PBEsol predicts that hexagonal TiIrP (P6̄2m) (remark: without LO-TO splitting) has a top optical phonon of 422 cm⁻¹.
Experimentally, Ga2O3 (corundum, R-3c) has a highest zone-centre phonon of 686.7 cm⁻¹ (film, Raman scattering). r2SCAN predicts that alpha-gallium oxide (+2% equibiaxial strain in (101̄0)) (remark: without LO-TO splitting) has a top optical phonon of 680 cm⁻¹.
HSE06 gives BeZnGe2As4 (I-4) (+1% uniaxial strain along [110], other dimensions held) (remark: without LO-TO splitting) a top optical phonon of 507 cm⁻¹.
PBEsol gives rhombohedral SrIrZn₂ (R3m) (-3% equibiaxial strain in (0001)) (remark: without LO-TO splitting) a top optical phonon of 268 cm⁻¹.
PBEsol predicts that orthorhombic CdZn₂Se₃ (Imm2) (external pressure of 2 GPa) (remark: without LO-TO splitting) has a top optical phonon of 232 cm⁻¹.
PBEsol predicts that hexagonal CsVCl3 (P63/mmc) (remark: not the ground state; without LO-TO splitting) has a top optical phonon of 328 cm⁻¹.
HSE12s predicts that Ta3MnRh4 (I4/mmm) (remark: without LO-TO splitting) has a top optical phonon of 250 cm⁻¹.
PET-OMAD-S+D3(BJ) (machine-learned potential) predicts that rhombohedral In₇P₂As₃Sb₂ (R3m) (remark: without LO-TO splitting) has a top optical phonon of 320 cm⁻¹.